Ga4Al4N7As (Pm) (at p = 1.5 GPa) was studied in GGA-PBE, where its maximum distance from As to its first-shell neighbors equals 2.317 Å and its ΔV/V0 equals -0.985 %.
Within MACE-MPA-0 (machine-learned potential), LaIn2Sn (P4/mmm) is found to have a formation energy of -0.55 eV atom⁻¹.
Within r²SCAN, HfTiSi2 (Pmc21) (remark: doubtful) is found to have a density of states at the Fermi energy of 0.233 states/eV per atom.
A sheet of ordered GaSe0.5S0.5 (biaxial in-plane strain ε = +3%) was studied in PBE+D3(BJ), where its calculated band gap Eg equals 1.55 eV.
Experimentally, Si3N4 (P63/m) has a C44 of 108 GPa (single crystal, Brillouin scattering), a Poisson's ratio of 0.28 (ceramic, hot-pressed NC-132, with sintering additive, uncorroded), a Vickers hardness of 20 GPa (load 5 N) and a longitudinal speed of sound of 10600 m/s, or 10.6 km/s (β, ceramic, sintered, acicular grains in fine-grained matrix). Experimentally, Si3N4 (amorphous) has a transverse speed of sound of 6200 m/s, or 6.2 km/s (298 K). Experimentally, Si3N4 (phase not stated) has a Debye temperature of 1248 K. Within PET-MAD-S 1.6 (machine-learned potential), β-Si3N4 (P63/m) is found to have a C44 of 106.4 GPa, a Hill-averaged Poisson ratio of 0.279, a Vickers hardness (empirical model) of 18.52 GPa, a polycrystalline P-wave velocity of 11.18 km/s, a vt (polycrystal) of 6.189 km/s and a Debye temperature from elastic constants of 940.7 K.
As measured, BaO2 (I4/mmm) has a volume of 16.33 Å³/atom (diffraction). tetragonal BaO2 (I4/mmm) was studied in PET-OMAD-S+D3(BJ) (machine-learned potential), where its atomic volume equals 15.8 Å^3/atom.
ZrTi2N3 (P-3m1) (17% unlike-species pairs, P3m1 ordering) was studied in GGA-PBEsol, where its atomic volume equals 10.1 Å^3/atom.
A sheet of tungsten(IV) selenide (biaxial in-plane strain ε = +0.5%) was studied in HSE03, where its E_vac − E_VBM equals 5.44 eV.
Within r²SCAN, Ga3AlIn2N6 (P31m) (uniaxial [1-100] strain of -3%) is found to have an atomic volume of 12.3 Å^3/atom.
Within r²SCAN, Fe3CoPdAu (Amm2) is found to have a net magnetization of 1.82 μB per atom.
WMoS4 (P-6m2) (-1.2% biaxial strain in the (0001) plane) was studied in PBEsol+SOC, where its me* equals 0.49 m_0.
Pb2NBr (R-3m) was studied in PET-MAD-S 1.6 (machine-learned potential), where its C44 equals 29.29 GPa, its Hill-averaged Poisson ratio equals 0.334, its polycrystalline P-wave velocity equals 3.085 km/s, its vt (polycrystal) equals 1.540 km/s and its Debye temperature from elastic constants equals 178.2 K.
Within GGA-PBEsol, ordered Si1.5Ge0.5C (Cm) (biaxially strained by -0.8% in the (001) plane) (remark: doubtful) is found to have a strain energy per atom of 1.546 meV atom⁻¹.
Within r²SCAN, Ba3Ti2SnO9 (Cmmm) (at p = 5 GPa) is found to have a unit-cell parameter a of 5.662 Å, a unit-cell edge length b of 16.99 Å, a unit cell dimension c of 4.016 Å, a ρ_calc of 6.624 g/cm^3, a mean nearest-neighbour distance of 2.138 Å and a shortest Ba–neighbor distance in the first coordination shell of 2.756 Å.
RhNiAl2 (C2/m) was studied in GGA-PBE, where its electronic density of states near the Fermi level (within about 0.2 eV) equals 0.577 states/eV per atom and its mean carrier speed at the Fermi energy equals 4.322 10⁵ m/s.
Pb5Ge2Si5 (P3m1) (at p = 6 GPa) was studied in DFT-LDA, where its unit-cell parameter a equals 3.682 Å, its unit cell dimension c equals 24.26 Å, its ρ_calc equals 7.706 g/cm^3, its mean nearest-neighbour distance equals 2.496 Å, its shortest Pb–neighbor distance in the first coordination shell equals 2.607 Å and its maximum distance from Pb to its first-shell neighbors equals 3.193 Å.
kieserite-type MgH2SeO5 (C2/c) was studied in r²SCAN (remark: without LO-TO splitting), where its highest-frequency Γ mode without LO–TO splitting equals 3304 cm^-1.
Within r²SCAN, MgBi (P-6m2) (-1% biaxial strain in the (0001) plane) (remark: doubtful: it relaxed to a cell whose proportions differ from the given one's by over 8%) is found to have an electronic density of states near the Fermi level (within about 0.2 eV) of 0.567 states/eV per atom, a mean carrier speed at the Fermi energy of 8.777 10⁵ m/s, a strain energy per atom of 0.313 meV atom⁻¹ and an average of the two in-plane principal stresses (tension taken as positive) of -0.190 GPa.
ordered Ge0.5Sn0.5S (Pma2) was studied in rev-vdW-DF2, where its hole eff. mass (directional harmonic avg.) equals 0.235 m_0.
In experiments on Mn2O3 (bixbyite, Ia-3), the formation enthalpy is -959 kJ/mol, or -1.988 eV/atom (298 K). manganic oxide (Cmcm) was studied in PW91 (remark: doubtful: it includes the strain energy of another functional's geometry), where its formation energy equals -1.49 eV atom⁻¹.
GaLu3O6 (Cm) was studied in GGA-PBEsol (remark: without LO-TO splitting), where its highest-frequency Γ mode without LO–TO splitting equals 671 cm^-1.
Within PBE+D3, AuAlI4 (R-3m) (at p = 0.5 GPa) is found to have an electronic density of states near the Fermi level (within about 0.2 eV) of 0.918 states/eV per atom.
Sc2In3AlN6 (Cm) (biaxially strained by -1.2% in the (001) plane) was studied in GGA-PBE, where its unit-cell parameter a equals 16.52 Å, its unit-cell edge length b equals 3.179 Å, its unit cell dimension c equals 5.624 Å, its ρ_calc equals 6.476 g/cm^3, its mean nearest-neighbour distance equals 2.206 Å and its shortest Sc–neighbor distance in the first coordination shell equals 2.193 Å.
ZrSi2C3 (P63mc) was studied in GLLB-SC, where its me* equals 0.61 m_0.
CoZnO2 (P3m1) (spins antiparallel between neighbouring (10-10) planes) was studied in GGA-PBE, where its atomic volume equals 12.2 Å^3/atom.
ordered W0.75Mo0.25O3 (Pmm2) (biaxially strained by -1.5% in the (001) plane) was studied in GGA-PBEsol, where its maximum distance from Mo to its first-shell neighbors equals 1.872 Å and its strain component in the direction normal to (001) equals 1.529 %.
In the lab, InSb (F-43m) shows a Knoop hardness of 2.2 GPa (sphalerite, 25 g load), a longitudinal speed of sound of 3.66 km/s (298 K), a transverse speed of sound of 1.91 km/s (293 K) and a Debye temperature of 208 K (zincblende, from elastic constants, referred to 0 K). Within GGA-PBEsol, indium monoantimonide is found to have a Vickers hardness (empirical model) of 3.029 GPa, a polycrystalline P-wave velocity of 3.509 km/s, a vt (polycrystal) of 1.878 km/s and a Debye temperature from elastic constants of 191.7 K.
Within DFT-LDA, TlInNP (R3m) (at p = 3 GPa) is found to have an atomic volume of 20.0 Å^3/atom.
ordered CdS0.5Te0.5 (R-3m) was studied in GGA-PBE, where its electronic density of states near the Fermi level (within about 0.2 eV) equals 0.261 states/eV per atom and its mean carrier speed at the Fermi energy equals 4.775 10⁵ m/s.
ordered InP0.75As0.25 (R3m) was studied in GGA-PBEsol, where its unit-cell parameter a equals 4.194 Å, its unit cell dimension c equals 41.10 Å, its ρ_calc equals 4.990 g/cm^3 and its mean nearest-neighbour distance equals 2.555 Å.
In the lab, CuBr (F-43m) shows a band gap of 2.94 eV (cubic, 293 K). Within HSEsol, gamma-CuBr (F-43m) is found to have a calculated band gap Eg of 2.01 eV.
Within rVV10, α-MoCl3 (C2/m) (-3.6% biaxial strain in the (001) plane) is found to have a maximum local spin moment of 1.165 μ_B, a strain energy per atom of 18.32 meV atom⁻¹ and an average of the two in-plane principal stresses (tension taken as positive) of -3.797 GPa.